Simulation summary

With DFT (PBEsol), we obtain for Sc$_{3}$In$_{2}$N$_{5}$ (R$\bar{3}$m, no. 166) (+2.4% biaxial strain in the (0001) plane) a reciprocal of the direction-averaged inverse hole effective mass of 0.577 m_0 and an average of the two in-plane principal stresses (tension taken as positive) of 9.860 GPa.

With HSEsol, we obtain for In$_{3}$AlGa$_{2}$P$_{3}$As$_{3}$ (P31m, no. 157) (+1% biaxial strain in the (0001) plane, other dimensions held) a calculated minimum direct energy gap of 0.528 eV.

Calculations on Sc$_{3}$TiO$_{6}$ (P$\bar{6}$2m, no. 189) with DFT (PBEsol) yield an E$_{form}$ of -3.24 eV atom⁻¹.

With r2SCAN meta-GGA, we obtain for Fe (Fm$\bar{3}$m, no. 225) (remark: doubtful) a density of states within about 0.2 eV of the Fermi energy of 1.593 states/eV per atom, a mean magnitude of the group velocity on the Fermi surface of 3.789 10⁵ m/s, an isotropic shear modulus μ (Hill approximation) of 182.6 GPa, a VRH-averaged elastic modulus E of 459.2 GPa, a C$_{11}$ of 453.7 GPa and a C$_{12}$ of 246.6 GPa. In the lab, Fe (bcc) shows a Young's modulus of 205 GPa (polycrystal, randomly oriented grains). In the lab, Fe (α bcc, Im-3m) shows a shear modulus of 82 GPa.

With DFT (PBEsol), we obtain for RuNi$_{3}$Si$_{8}$ (Cmmm, no. 65) a density of 5.163 g cm⁻³, an average nearest-neighbour interatomic distance of 2.344 Å, a lattice parameter a of 7.739 Å, a b of 10.87 Å, a unit-cell edge length c of 3.836 Å and an average Ru-site bond length (8 nearest neighbors) of 2.392 Å.

With DFT (PBEsol), we obtain for InAlN2 (P-4m2) (remark: without LO-TO splitting) a highest Γ-point phonon frequency of 627 cm⁻¹.

With PET-OMAD-S (machine-learned potential), we obtain for α-Si$_{3}$N$_{4}$ a mean atomic volume of 10.5 Å^3/atom. In the lab, it shows a volume of 10.49 Å³/atom (diffraction).

With DFT (PBEsol), we obtain for NaLiMn$_{2}$O$_{4}$ (P2, no. 3) (-3% uniaxial strain along [001]) a maximum first-shell O–neighbour separation r$_{max}$ of 2.363 Å and an average transverse strain of 0.744 %.

With r2SCAN meta-GGA, we obtain for TaW5N6 (Pm) (+0.8% biaxial strain in the (001) plane) a mean atomic volume of 10.4 Å^3/atom.

Calculations on cuprite (Cu$_{2}$O) with DFT (PBEsol) yield a lowest zone-center optical phonon frequency (negative if imaginary) of 67.54 cm⁻¹.

Calculations on alpha-quartz SiO2 (P3221) (+2.25% uniaxial strain along [0001], other dimensions held) with MACE-MPA-0 (machine-learned potential) yield an elastic strain energy of 1.945 meV atom⁻¹ and a stress along the uniaxial loading direction (positive for tension) of 2.072 GPa.

Calculations on Pd2GeSi (Pmn21) (+1.5% biaxial strain in the (001) plane) with DFT (PBE) yield a mean atomic volume of 16.2 Å^3/atom.

With DFT (PBEsol), we obtain for SrHg$_{4}$S$_{5}$ (R$\bar{3}$m, no. 166) a mean atomic volume of 21.6 Å^3/atom.

With PET-OMAD-S (machine-learned potential), we obtain for Ga4PAs2Sb (Cm) a mean atomic volume of 23.4 Å^3/atom.

With DFT (PBE), we obtain for Li$_{2}$MnCd$_{2}$Si$_{3}$ (Pn$\bar{3}$m, no. 224) a lattice parameter a of 6.518 Å.

With DFT (PBE), we obtain for Li$_{2}$TaNbO$_{6}$ (C2, no. 5) a calculated minimum direct energy gap of 3.814 eV.

With SevenNet-0 (machine-learned potential), we obtain for MoCo$_{9}$ (P$\bar{6}$m2, no. 187) (-1.6% biaxial strain in the (0001) plane) an elastic strain energy of 7.418 meV atom⁻¹ and an average of the two in-plane principal stresses (tension taken as positive) of -6.213 GPa.

Calculations on SnSiO$_{4}$ (Cmmm, no. 65) (+2.4% biaxial strain in the (010) plane, other dimensions held) with rigid-ion Morse (force field) (remark: without LO-TO splitting) yield a highest Γ-point phonon frequency of 886 cm⁻¹.

Calculations on K$_{2}$ZnH$_{2}$Br$_{2}$ (P4/mmm, no. 123) with r²SCAN+D3(BJ) yield a mean atomic volume of 23.0 Å^3/atom.

Calculations on CsKCrF6 (P63mc) with PBE+U yield a mean atomic volume of 18.6 Å^3/atom.

Calculations on GaYN$_{2}$ (Cm, no. 8) with PET-MAD-S 1.6 (machine-learned potential) yield an isotropic shear modulus μ (Hill approximation) of 49.57 GPa, a VRH-averaged elastic modulus E of 131.9 GPa, an isotropic Poisson ratio (VRH) of 0.330, a polycrystalline longitudinal elastic wave velocity v$_{l}$ of 5.941 km s⁻¹, a speed of sound (shear waves, polycrystal) of 2.991 km s⁻¹ and a Debye temperature derived from elastic moduli of 414.5 K.

Calculations on Ga3PAs2 (Imm2) (+3.38% shear strain between [010] and [100]) with GFN1-xTB (tight binding) yield an elastic strain energy of 1.860 meV atom⁻¹ and a τ of 0.763 GPa.

With DFT (PBE), we obtain for InGaO$_{3}$ (R3c, no. 161) (+3% biaxial strain in the (11-20) plane) an elastic strain energy of 14.25 meV atom⁻¹ and an average of the two in-plane principal stresses (tension taken as positive) of 6.413 GPa.

Calculations on Ba$_{2}$Zr$_{2}$N$_{3}$F$_{3}$ (P4mm, no. 99) with PET-MAD-S 1.6 (machine-learned potential) yield a mean atomic volume of 16.7 Å^3/atom.

With SevenNet-0 (machine-learned potential), we obtain for W$_{2}$MoN$_{3}$ (Imm2, no. 44) (+1.2% biaxial strain in the (001) plane) a mean atomic volume of 10.5 Å^3/atom.

With DFT (PBE), we obtain for Al$_{3}$GaP$_{4}$ (P$\bar{4}$3m, no. 215) a mean atomic volume of 20.9 Å^3/atom.

Calculations on a 2D slab of WMo$_{2}$SnTe$_{8}$ (+2.25% uniaxial strain in its plane, at right angles to a shortest lattice vector) with DFT-LDA yield a density of states within about 0.2 eV of the Fermi energy of 0.533 states/eV per atom.

With PBE+D3(BJ), we obtain for Bi$_{3}$SbTe$_{6}$ (Cm, no. 8) (+2% biaxial strain in the (100) plane) a lattice parameter a of 19.84 Å, a b of 4.444 Å, a unit-cell edge length c of 7.705 Å, a density of 7.465 g cm⁻³, an average nearest-neighbour interatomic distance of 3.087 Å and a shortest Bi–neighbor distance in the first coordination shell of 3.073 Å.

Calculations on CdGe$_{2}$I$_{6}$ (P$\bar{3}$m1, no. 164) with rVV10 yield a C$_{33}$ of 28.89 GPa, a C$_{44}$ of 6.40 GPa and an isotropic Poisson ratio (VRH) of 0.298.

With DFT (PBE), we obtain for cubic double perovskite SFMO (at p = 4.5 GPa) a mean atomic volume of 12.3 Å^3/atom. Experiment gives Sr2FeMoO6 (I4/mmm) at ambient pressure a volume of 12.28 Å³/atom (diffraction).

Calculations on BaPbZrHfO$_{6}$ (Pmm2, no. 25) with SevenNet-l3i5 (machine-learned potential) yield an E$_{form}$ of -2.89 eV atom⁻¹.

With HSE06@PBE, we obtain for WSeTe (P$\bar{6}$m2, no. 187) a calculated minimum direct energy gap of 1.250 eV.